Simulation summary

Experiment gives Si3N4 (P63/m) at ambient pressure a volume of 10.39 Å³/atom (200 K, diffraction). At the GFN1-xTB (tight binding) level, γ-Si3N4 (P = 8 GPa) shows a volume of 8.7 Å³/atom.
According to r2SCAN+D3(BJ), Sc2InN3 (P-3m1) (+3% biaxial strain in the (0001) plane) has a volume of 12.2 Å³/atom.
According to MACE-MPA-0 (machine-learned potential), Sr5Sb3O12 (P-1) (+1.6% uniaxial strain along [010]) has a volume of 14.9 Å³/atom.
According to GFN1-xTB (tight binding), Pb5STe4 (No. 139) (+3% [100] uniaxial strain) has a volume of 28.8 Å³/atom.
At the PET-MAD-S 1.6 (machine-learned potential) level, Ag5FBr4 (No. 139) (P = 3 GPa) shows a volume of 22.3 Å³/atom.
At the WC level, Pb3TiZr2O9 (Cmmm) shows a volume of 13.7 Å³/atom.
At the LDA level, Zn5S2Se2Te (No. 119) shows a volume of 21.5 Å³/atom.
At the PBEsol level, InGa4As2Sb3 (No. 119) (under biaxial strain of +0.8% in the (001) plane) shows a volume of 27.5 Å³/atom.
According to LDA, Y4Al4Ge3Si (No. 38) (under biaxial strain of +3% in the (001) plane) has a volume of 19.8 Å³/atom.
At the PBEsol level, Na2TiMoO6 (No. 146) shows a volume of 11.3 Å³/atom.
At the PET-OMat-S (machine-learned potential) level, Mn3ZnSSe3 (No. 6) shows a volume of 24.5 Å³/atom.
According to MACE-MPA-0 (machine-learned potential), ZrSiO (No. 129) has a volume of 13.3 Å³/atom.
According to MACE-MPA-0 (machine-learned potential), Rb4VS4 (No. 215) has a volume of 32.5 Å³/atom.
According to PBEsol, CdZnW2O8 (No. 3) (under biaxial strain of -3% in the (010) plane) has a volume of 11.5 Å³/atom.
According to PBE, ZrSi3C2Ge2 (No. 6) has a volume of 15.4 Å³/atom.
According to MACE-MPA-0 (machine-learned potential), spinel CdIn2Se4 has a volume of 27.6 Å³/atom.